Crystal, Symmetry, Case, experiment, Functional, Remark, Maximum atom-resolved spin moment [μ_B]
RbCrS2O8, P-3, -, -, WC, -, 2.374
Mg2Cr2O7, C2/m, "(110) surface, 4.9 Å film", -, HSE06 hybrid DFT, -, 1.106
NaLiH2S2, C2, "I substituting for S, 1 in 8", -, SOGGA, doubtful: the result may have an error that comes from the set-up or the analysis, 0.057
tetragonal LaNiO₂, P4/mmm, -, -, HSE03, -, 1.042
PuRu2Si2, I4/mmm, "(100) surface, 4.1 Å film", -, DFT-LDA, doubtful: the result may have an error that comes from the set-up or the analysis, 4.830
orthorhombic Hg₄Se₃Te, Pmn2₁, "neutral V_Hg (site 1 of 3), cell size N_atoms = 32", -, HSE06 hybrid DFT, -, 0.122
rhombohedral BaIr, R3̄m, "neutral V_Ir, cell size N_atoms = 28", -, DFT (PBEsol), -, 0.000
monoclinic GdO₂, C2/m, -, -, HSE06 hybrid DFT, -, 6.926
cubic Rb₂CdNiF₆, Fm3̄m, -, -, AM05, not the ground state, 1.626
cubic TaFe₄In, F4̄3m, -, -, HSE06 hybrid DFT, -, 2.697
triclinic NaCuZr₂F₁₁, P1̄, -, -, LDA+U, -, 0.803
monoclinic Ba₄Pd₈SbS₁₅, Cm, -, -, r2SCAN meta-GGA, -, 0.249
tetragonal EuHBr, P4/nmm, "(100) facet, slab thickness = 6.1 Å", -, HSE06 hybrid DFT, -, 6.732
MnFeSi, P3m1, -, -, r2SCAN+rVV10, not the ground state; doubtful, 2.664
monoclinic In₄Ga₃AlP₈, Pm, "neutral V_In (site 1 of 4), cell size N_atoms = 32", -, DFT (PBEsol), -, 0.322
orthorhombic Rb₂VCl₃F, Immm, "(100) facet, slab thickness = 10.5 Å", -, HSE06 hybrid DFT, not the ground state, 2.415
tetragonal La₂FeAlO₆, I4/m, -, -, DFT (PBEsol), not the ground state, 3.872
hexagonal Zr₆MnSn₂, P6̄2m, "neutral Mn_Sn, cell size N_atoms = 27", -, HISS, -, 4.535
monoclinic TiTaO₄, P2/c, "(001) facet, slab thickness = 10.0 Å", -, r2SCAN+rVV10, -, 0.780
rutile VO2, P42/mnm, "(101) surface, 4.8 Å film", -, HSE06 hybrid DFT, "doubtful: the cells may be in different spin or electronic states, so their differences needn't come from the stated change", 0.869
monoclinic Li₂CuO₂, C2/m, -, "Li2CuO2 (orthorhombic Immm): ordered moment = 0.96 μB (for Cu, powder neutron diffraction)", PBEsol+U, -, 0.626
monoclinic ZrTiGe₂O₈, Cm, "neutral V_Ge (6-fold site), cell size N_atoms = 36", -, DFT (PBEsol), doubtful, 0.942
B-Ta₂O₅, -, "Zn_Ta, substitution level 1/12", -, r2SCAN meta-GGA, -, 0.989
monoclinic BaSrCrO₄, P2₁/m, "(010) facet, slab thickness = 8.7 Å", -, r2SCAN+rVV10, -, 1.562